Calculated properties

Calculations on Ca4Cu4As2BiSb (space group #44) with r2SCAN yield a mean Bi–neighbor distance (3 nearest neighbors) of 2.542 Å.

With r2SCAN, we obtain for CdHg2SSe2 (space group Cmc21) a lattice parameter along the a axis of 12.90 Å, a unit-cell parameter b of 7.442 Å, a c-axis length of 7.026 Å, a crystallographic density Dx of 6.928 g cm⁻³ and a mean nearest-neighbor separation of 2.593 Å.

Calculations on BaMg2As2 (space group #12) with r2SCAN yield a lattice parameter along the a axis of 7.759 Å, a unit-cell parameter b of 4.481 Å, a c-axis length of 7.755 Å, a crystallographic density Dx of 4.136 g cm⁻³, a mean nearest-neighbor separation of 2.829 Å and a mean Ba–neighbor distance (6 nearest neighbors) of 3.350 Å.

Calculations on BaMgIn3 (space group I-4m2) with r2SCAN yield a volume of 30 Å3/atom.

Calculations on MnIr5 (space group #10) with MACE-MPA-0 (machine-learned potential) yield a volume of 14 Å3/atom.

Calculations on RbY2TlS4 (space group #187) (keeping the RbY2TlSe4 lattice) with PBEsol yield a calculated Eg of 2.1 eV.

With r2SCAN, we obtain for AlGe2Sb (space group #122) a calculated smallest valence-to-conduction band gap at the same k-point of 0.650 eV.

Calculations on Ti6W3NiPd2 (space group #71) with SevenNet-l3i5 (machine-learned potential) yield a transverse wave speed cT in a polycrystalline solid of 2.052 km s⁻¹ and a Debye characteristic temperature from elastic data of 277.5 K.

With r2SCAN, we obtain for BaInN (space group #129) a near-Fermi-level density of states (DOS, window half-width ≈ 0.4 eV) of 0.212 states/eV per atom and a largest normal-mode wavenumber at the simulation cell's Brillouin-zone center of 574.0 1/cm.

Calculations on beta-V2O5 (space group P21/m) (+1.2% biaxial strain in the (001) plane) with DD-r2SCANH yield a calculated smallest valence-to-conduction band gap at the same k-point of 3.488 eV. In the lab, unstrained V2O5 (Pmmn) shows a smallest direct gap of 2.3 eV (powder, diffuse reflectance).

With HSE06, we obtain for YScIn2N4 (space group P2/m) (-1.2% biaxial strain in the (001) plane) a calculated Eg of 2.9 eV.

Calculations on BaSr3H6Br2 (space group #8) with RPA@r2SCAN yield a ΔEf of -1.2 eV/atom.

Calculations on PtSeTe (space group P-3m1) (-0.75% uniaxial strain along [1-100]) with rVV10 yield a volume of 24 Å3/atom.

Calculations on ordered ScGa0.5Al0.5 (space group #51) with PBEsol (remark: without LO-TO splitting) yield a highest Γ-point phonon frequency of 340 1/cm.

With AM05, we obtain for La2Au4ZnGaIn2 (space group #21) a ΔEf of -0.5 eV/atom.

Calculations on In5AlN3P3 (space group #156) with HSE12s yield a B0 of 101 GPa.

Calculations on Mn4Zn3GaPb4 (space group #38) with LDA (remark: not the ground state; doubtful: it includes the strain energy of another functional's geometry) yield a ΔEf of 0.2 eV/atom.

With r2SCAN, we obtain for Cu2ZnSiSSe3 (space group #8) (biaxial ε∥ = -0.8%, (001) plane) (remark: without LO-TO splitting) a highest Γ-point phonon frequency of 459 1/cm.

Calculations on Ni3Cu2Pt (space group C2/m) with HSE06 (remark: doubtful) yield an excess enthalpy over a mechanical mixture of R-3m NiPt and R-3m NiCu of -109.8 meV/atom.

With LDA, we obtain for AgLiSn2Br6 (space group #146) (keeping the NaLiSn2Br6 lattice) a calculated smallest valence-to-conduction band gap at the same k-point of 2.638 eV.

With PBEsol, we obtain for K3Ag3P2 (space group R-3m) a volume of 26 Å3/atom.

With PBEsol, we obtain for Ba3Ca3Se5S (space group Cm) a polycrystalline longitudinal sound velocity of 4.273 km s⁻¹, a transverse wave speed cT in a polycrystalline solid of 2.452 km s⁻¹ and a Debye characteristic temperature from elastic data of 262.7 K.

Calculations on Nb2Pd (space group #140) (keeping the Nb2Ni lattice) with r2SCAN yield a near-Fermi-level density of states (DOS, window half-width ≈ 0.2 eV) of 0.964 states/eV per atom.

Calculations on WTiAl10 (space group #149) with PBEsol yield a ΔEf of -0.2 eV/atom.

With PBEsol, we obtain for CaB2S4 (space group Cccm) a min. optical phonon freq. at Γ (imag. as negative) of 90.00 1/cm, a ⟨ε∞⟩ of 5.584 and a zero-frequency electronic refractive index (directional average) of 2.363.

Calculations on TiTaNbRu3 (space group #99) with MACE-MPA-0 (machine-learned potential) (remark: without LO-TO splitting) yield a highest Γ-point phonon frequency of 267 1/cm.

Calculations on Pt2CuAl2 (space group P3m1) with HSE06 yield a min. optical phonon freq. at Γ (imag. as negative) of 105.5 1/cm.

With PBEsol, we obtain for ordered Ga0.4Al0.6N (space group #160) a B0 of 196 GPa.

Calculations on Zr2TaRu6In3 (space group Cmmm) with LDA yield a near-Fermi-level density of states (DOS, window half-width ≈ 0.4 eV) of 0.560 states/eV per atom.

With rSCAN, we obtain for La2Pd3Ge (space group #166) a near-Fermi-level density of states (DOS, window half-width ≈ 0.2 eV) of 0.670 states/eV per atom.

With LDA, we obtain for NiCu3 (space group #221) a min. optical phonon freq. at Γ (imag. as negative) of 189.6 1/cm.

With SevenNet-l3i5 (machine-learned potential), we obtain for Sr3La2O5Te (space group #123) (remark: doubtful: it relaxed to a cell whose proportions differ from the given one's by over 8%; without LO-TO splitting) a highest Γ-point phonon frequency of 427 1/cm.